| Crystal | Space group | System | Theory | Theoretical smallest direct gap [eV] | measured |
|---|---|---|---|---|---|
| LiAgPb2Br6 | R3, #146 | on the lattice of LiAgPb2Cl6 | PBE0-1/3 | 5.316 | - |
| Li2InGaS4 | I-4, #82 | - | HLE17 | 3.348 | - |
| CuPt-ordered InAlP2 | - | - | PBEsol0 | 2.999 | In0.5Al0.5P (zincblende random alloy, F-43m): smallest direct gap = 2.6 eV (film, low-temperature optical absorption) |
| MgNb2O5 | Cmcm, #63 | on the lattice of MgTi2O5 | HSE06 | 1.278 | - |